Computed values

Task: estimate the r²SCAN result for Sr2RuGa (R3m).
Answer: V/N 33 Å3/atom

Q: What does r²SCAN+SOC give for Pd₂SrSiSb (I4mm)?
A: The V/N is 21 Å3/atom.

Experiment gives unstrained CuInS2 (I-42d) a volume of 21.20 Å³/atom (diffraction).
Task: estimate the SevenNet-l3i5+D3(BJ) (machine-learned potential) result for CuAu-ordered copper indium sulfide ((110) in-plane biaxial strain of -1.5%).
Answer: V/N 21 Å3/atom

Q: What does PBEsol give for RhLa₂ (P3̄m1)?
A: The V/N is 32 Å3/atom.

Task: estimate the HSEsol+SOC result for La2TaNb3Rh4 (C222).
Answer: V/N 20 Å3/atom

Q: What does PBEsol give for NiRhMg₄ (I422)?
A: The V/N is 17 Å3/atom.

Q: What does PBEsol give for SnZnNa₂SeTe₃ (Cm)?
A: The V/N is 33 Å3/atom.

Q: What does optPBE-vdW give for PdTiZr (P4/nmm)?
A: The V/N is 18 Å3/atom.